Computed values

formula & symmetry & system & theory & remark & result & lab value \\
\hline
Cu3AsSe4 & I-42m, No. 121 & (001) biaxial strain, ε = +1% & PET-OMat-S (machine-learned potential) & - & strain-induced change in total energy 0.950 meV/atom; average in-plane normal stress (+ tensile, − compressive) 0.693 GPa & - \\
SnGeSb4Te8 & Cm, No. 8 & (100) biaxial strain, ε = -1% & PET-OMAD-S+D3(BJ) (machine-learned potential) & - & atomic volume 28.7 Å³/atom & - \\
SrTiO3 & P4mm & - & DFT (LDA) & - & crystal density 5.289 g/cc; mean distance to the closest neighbouring atom 2.075 Å; a-axis lattice constant 3.861 Å; c 3.864 Å; min. NN distance for Ti 1.902 Å & SrTiO3 (isometric, Pm-3m): density = 5.13 g/cm³ (single crystal) \\
bcc potassium & - & - & DFT (LDA) & - & c44 3.15 GPa; ν_VRH 0.358 & C44 = 1.88 GPa (single crystal), Poisson's ratio = 0.35 (bcc) \\
AuBiTe2 & P3m1, No. 156 & - & DFT (LDA) & - & density of states within about 0.2 eV of the Fermi energy 0.296 states/eV per atom; mean carrier speed at the Fermi energy 4.609 10⁵ m/s & - \\
In3Cu3Sn2 & Pmm2, No. 25 & - & DFT-PBEsol & - & atomic volume 20.4 Å³/atom & - \\
Sr2CoB6O12 & R-3 & - & DFT (r2SCAN) & - & largest single-site spin moment (m_max) 2.730 μB & - \\
TiSiO4 & P-3m1 & - & MACE-MPA-0 (machine-learned potential) & - & arithmetic mean of the Voigt and Reuss shear moduli 27.17 GPa; Young's modulus E in the Hill approximation 75.32 GPa; c11 141.2 GPa; c12 82.80 GPa; c13 86.22 GPa; c33 218.9 GPa & - \\
manganese(II) oxide & R-3m, No. 166 & - & rigid-ion Morse (force field) & doubtful & atomic volume 10.9 Å³/atom & MnO (Fm-3m): volume = 10.98 Å³/atom (diffraction) \\
TiOsP & P-62m, No. 189 & (10-10) biaxial strain, ε = -3% & rSCAN & - & calculated E_gap 0.00 eV & unstrained TiOsP (C22 (Fe2P type), P-62m): band gap = 0 eV (a metal, no gap) \\
In2Ga2AlN5 & Imm2, No. 44 & - & DFT-PBEsol & - & maximum first-shell bond length around aluminum 1.917 Å & - \\
Sc2InAlN4 & R-3m & - & DFT (r2SCAN) & doubtful: it includes the strain energy of another functional's geometry & E_f -1.36 eV per atom & - \\
Cd2AsI & P3m1, No. 156 & - & SevenNet-0 (machine-learned potential) & - & min. optical phonon freq. at Γ (imag. as negative) 28.91 cm^-1 & - \\
Sc2BN3 & C2/m, No. 12 & - & DFT-PBE & - & crystal density 3.708 g/cc; mean distance to the closest neighbouring atom 1.772 Å; a-axis lattice constant 16.61 Å; b 2.928 Å; c 5.574 Å; angle β between the conventional lattice vectors a and c 109.4 deg & - \\
Co4GeBi & P-6m2 & - & SevenNet-0 (machine-learned potential) & - & atomic volume 13.7 Å³/atom & - \\
luzonite-type In3GaAs4 & P-43m, No. 215 & (001) biaxial strain, ε = +1.5% & DFT-PBEsol & - & strain-induced change in total energy 2.482 meV/atom; average in-plane normal stress (+ tensile, − compressive) 1.116 GPa & - \\
Bi2ScAlO6 & C2/m, No. 12 & - & DFT-PBEsol & - & crystal density 7.839 g/cc; mean distance to the closest neighbouring atom 1.986 Å; a-axis lattice constant 5.865 Å; b 5.500 Å; c 7.697 Å; angle β between the conventional lattice vectors a and c 91.19 deg & - \\
Ta4MnS8 & P63/mmc & +2.4% biaxial strain in the (0001) plane & CHGNet 0.3.0 (machine-learned potential) & - & atomic volume 19.5 Å³/atom & - \\
antiperovskite Sc3AlN & - & - & DFT (r2SCAN) & - & density of states within about 0.2 eV of the Fermi energy 0.460 states/eV per atom; arithmetic mean of the Voigt and Reuss shear moduli 92.84 GPa; Young's modulus E in the Hill approximation 219.8 GPa; c11 240.2 GPa; c12 53.75 GPa; c44 92.58 GPa & Young's modulus = 249 GPa (cubic) \\
WMoSe3Te & P3m1 & -2.4% biaxial strain in the (0001) plane & DFT (LDA) & - & calculated E_gap 0.56 eV & - \\
MgAlSi & P4/nmm, No. 129 & - & rev-vdW-DF2 & without LO-TO splitting & maximum zone-center phonon frequency (no LO-TO splitting) 349 cm^-1 & - \\
Cd2Zn3S4Se & R3m, No. 160 & - & DFT-PBEsol & - & a-axis lattice constant 3.932 Å; c 49.19 Å; crystal density 4.752 g/cc; mean distance to the closest neighbouring atom 2.385 Å; distance from sulfur to the closest atom in its first coordination shell 2.315 Å; maximum first-shell bond length around sulfur 2.502 Å & - \\
Al4Sb2AsP & P-42m & - & PET-MAD-S 1.6 (machine-learned potential) & - & bulk elastic modulus 60 GPa & - \\
L10 FePt & P4/mmm & +0.8% biaxial strain in the (001) plane & MEAM (force field) & without LO-TO splitting & maximum zone-center phonon frequency (no LO-TO splitting) 224 cm^-1 & - \\